First-principles data

compound, symmetry, system, functional, result, measured
BeHgPbSe4, C2, -, MACE-MPA-0 (machine-learned potential), volume per atom 28 A^3/atom, -
B2 PtAl, -, -, r²SCAN, mean density of states in a window of roughly ±0.2 eV centred on EF 0.317 states/eV per atom; average electron speed at the Fermi level 9.935 10⁵ m/s, -
Sr2Ca2Bi2Se, I4/mmm, at 1 GPa, PBEsol, volume per atom 34 A^3/atom, -
Ti2Ru8Zn3InGa2, I4/mmm, -, r²SCAN, heat of formation -0.3 eV per atom, -
Al1 Co1 Pt1 Ti1, Pmma, "ε_[010] = +1.5%, uniaxial", r²SCAN, lattice constant a 5.451 angstrom; b lattice parameter 3.734 angstrom; c-axis lattice parameter 5.419 angstrom; density 9.901 g cm⁻³; average nearest-neighbour interatomic distance 2.561 angstrom; shortest Pt–X distance (X in the first shell) 2.575 angstrom, -
1T-manganese ditelluride, P-3m1, -, vdW-DF-cx, volume per atom 25 A^3/atom, MnTe2 (Pa-3): volume 27.89 Å³/atom (diffraction)
chalcopyrite copper aluminum disulfide, -, "(001) biaxial strain, ε = +1%", r²SCAN, theoretical Eg 2.2 eV, "unstrained CuAlS2 (chalcopyrite, I-42d): band gap 3.49 eV (direct)"
Ag1 Cu1 Se4 Si1 Zn1, I-4, -, r²SCAN, volume per atom 23 A^3/atom, -